| formula | space group | case | lab value | theory | remark | V/N [Å3/atom] |
|---|---|---|---|---|---|---|
| orthorhombic HfTi2TaO8 | Imm2, no. 44 | - | - | MACE-MPA-0 (machine-learned potential) | - | 11.6 |
| L12 MnZn3 | Pm-3m | - | volume = 14.38 Å³/atom (diffraction) | DFT-PBE | not the ground state | 13.8 |
| α-Si3N4 | P31c | -1.5% biaxial strain in the (11-20) plane | unstrained Si3N4 (P31c): volume = 10.49 Å³/atom (diffraction) | DFT-PBEsol | - | 10.3 |
| tetragonal HfTiN2 | P4/mmm, no. 123 | +1.6% uniaxial deformation along [110] | - | DFT-PBE | - | 11.0 |